Calculated properties

Crystal; Space group; Method; Volume [Å³/atom]; lab value
beta-silicon carbide; -; DFT (PBE); 10.6; volume 10.35 Å³/atom (diffraction)
Mn₂SiGe; P2₁, No. 4; CHGNet 0.3.0 (machine-learned potential); 12.3; -
SrAuSi₃; I4mm, No. 107; PET-OMat-S (machine-learned potential); 19.7; -
MnFeNi; P3m1, No. 156; DFT (PBEsol); 10.2; -
GaBNP; P3m1, No. 156; PET-MAD-S 1.6 (machine-learned potential); 11.8; -
GeBiSbTe₄; R3m, No. 160; rev-vdW-DF2; 31.8; -
Ga₃Al₃As₂P₄; Cm, No. 8; DFT (PBEsol); 21.1; -
NbWCN; P3m1; PET-OMat-S (machine-learned potential); 10.9; -